{"formula": "elemental antimony", "case": "freestanding sheet", "xc": "PBEsol", "remark": "doubtful", "work function [eV]": 3.77}
{"formula": "trigonal Zr2SSeTe2", "sg": "#156", "case": "+2% uniaxial strain along [1-100], other dimensions held", "xc": "optB88-vdW", "calculated band gap [eV]": 0.00}
{"formula": "orthorhombic indium oxide fluoride", "sg": "#70", "case": "-0.75% biaxial strain in the (010) plane", "xc": "PET-OMat-S (machine-learned potential)", "energy relative to the unstrained cell [meV/atom]": 0.853, "mean in-plane stress, positive in tension [GPa]": -1.378}
{"formula": "NiAs-type chromium(II) telluride", "case": "-3% biaxial strain in the (0001) plane, other dimensions held", "xc": "SevenNet-0 (machine-learned potential)", "energy relative to the unstrained cell [meV/atom]": 13.89, "mean in-plane stress, positive in tension [GPa]": -3.347}
{"formula": "hexagonal Sc2GaAlO6", "sg": "#187", "xc": "RPBE", "hole mass (harmonic mean over directions) [m_e]": 1.176}
{"formula": "KLaZr2O6", "sg": "I-42m", "case": "-2.4% biaxial strain in the (001) plane", "xc": "SevenNet-l3i5 (machine-learned potential)", "energy relative to the unstrained cell [meV/atom]": 13.59, "mean in-plane stress, positive in tension [GPa]": -6.449}
{"formula": "CuAu-I ordered InGaAs2", "sg": "#115", "case": "-1.5% biaxial strain in the (001) plane", "xc": "PBE+D3(BJ)", "volume [Å³/atom]": 25.5}
{"formula": "tetragonal Ga2Ir", "sg": "#123", "case": "on the lattice of Ga2Cu", "xc": "WC", "density of states within about 0.2 eV of the Fermi level [states/eV per atom]": 0.433, "mean Fermi velocity [10⁵ m/s]": 7.186}
{"formula": "hcp zirconium", "xc": "PBE", "remark": "doubtful", "volume [Å³/atom]": 23.3, "experiment": "volume = 23.28 Å³/atom (diffraction)"}
{"formula": "orthorhombic Ag3Cu3SnGe", "sg": "#25", "xc": "PET-OMat-S (machine-learned potential)", "lowest optical phonon at the zone centre (negative if imaginary) [cm⁻¹]": 39.66}
{"formula": "bcc molybdenum", "xc": "r²SCAN+D3(BJ)", "elastic constant C44 [GPa]": 111.9, "experiment": "C44 = 109.2 GPa (single crystal, 273 K)"}
{"formula": "HfPtS4", "case": "freestanding sheet", "xc": "PBE", "mean distance to the nearest neighbour [Å]": 2.451, "height between the outermost atoms [Å]": 2.940, "lattice constant a [Å]": 3.613, "lattice constant b [Å]": 5.973, "mean distance from the Hf site to its 6 nearest neighbours [Å]": 2.551}
{"formula": "hexagonal ThAl2", "sg": "#191", "case": "+2.4% uniaxial strain along [0001], other dimensions held", "xc": "PBEsol", "calculated band gap [eV]": 0.00}
{"formula": "W2Se3S", "case": "sheet, +2.4% biaxial strain in its plane", "xc": "HSE06@PBE", "calculated band gap [eV]": 1.81}
{"formula": "monoclinic GeSb2SeTe3", "sg": "#8", "case": "-1% biaxial strain in the (010) plane", "xc": "LDA", "volume [Å³/atom]": 28.0}
{"formula": "cubic AlB3P4", "sg": "#215", "case": "+4.5% uniaxial strain along [111]", "xc": "HSE06", "calculated smallest direct gap [eV]": 1.285}